In₅AlP₄As₂ (P3m1, trigonal), +2.4% (0001) biaxial strain
functional: HSE
remark: without LO-TO splitting
maximum zone-center phonon frequency (no LO-TO splitting): 424 cm^-1

ordered Cd₀.₂₅Hg₀.₂₅Zn₀.₅S (R3m, rhombohedral)
functional: GGA-PBEsol
remark: without LO-TO splitting
maximum zone-center phonon frequency (no LO-TO splitting): 331 cm^-1

LiBiS₂ (R-3m, rhombohedral), -0.75% (0001) biaxial strain
functional: GGA-PBEsol
strain energy per atom: 0.841 meV/atom
average in-plane stress (σxx + σyy)/2 (tensile > 0): -0.837 GPa

SrTlSCl (R3m, rhombohedral)
functional: optPBE-vdW
V/N: 31.8 Å^3/atom

alpha-wolfram
functional: r²SCAN
V/N: 15.9 Å^3/atom
lab value: volume 15.85 Å³/atom (diffraction)

ordered Cd₀.₈Mg₀.₂Se₀.₄Te₀.₆ (R3m, rhombohedral)
functional: PET-MAD-S 1.6+D3(BJ) (machine-learned potential)
remark: without LO-TO splitting
maximum zone-center phonon frequency (no LO-TO splitting): 308 cm^-1

TaTiW₂ (Fm-3m, cubic)
functional: HSE
K0: 229 GPa

YAg (Cmcm, orthorhombic)
functional: AM05
density of states within about 0.2 eV of the Fermi energy: 0.920 states/eV per atom
mean Fermi velocity ⟨vF⟩: 2.766 10⁵ m/s

Ga₃AsSb₂ (P3m1, trigonal)
functional: GGA-PBEsol
c33: 114.5 GPa
c44: 29.85 GPa
Voigt-Reuss-Hill Poisson ratio ν_VRH: 0.255
Vickers hardness (empirical model): 4.976 GPa
vL (polycrystal): 4.271 km s⁻¹
transverse acoustic velocity vT in polycrystalline form: 2.450 km s⁻¹

SrLaAuGa (F-43m)
functional: PET-OMat-S (machine-learned potential)
wavenumber of the lowest-lying optical phonon at the Brillouin zone centre (negative if imaginary): 55.37 cm^-1

Ca2LaTaO6 (C2/m)
functional: MACE-MPA-0 (machine-learned potential)
V/N: 14.6 Å^3/atom

RbSr₂Ca₃ (P4/mmm, tetragonal)
functional: GGA-PBEsol
K0: 11 GPa